Sc4CS2 (Cmmm, #65); optB88-vdW; formation enthalpy: -1.53 eV per atom
Co3Ni2Cu (P4/mmm, #123), same cell size and shape as PtNi2Co3; WC; net magnetization: 1.10 μ_B/atom
Ti2N (P-3m1, #164); PBEsol; mean atomic volume: 12.1 Å3/atom; vs experiment: Ti2N (I41/amd): volume = 12.58 Å³/atom (diffraction)
Ca3BaO4 (Cmmm, #65); r2SCAN+rVV10; mean atomic volume: 15.5 Å3/atom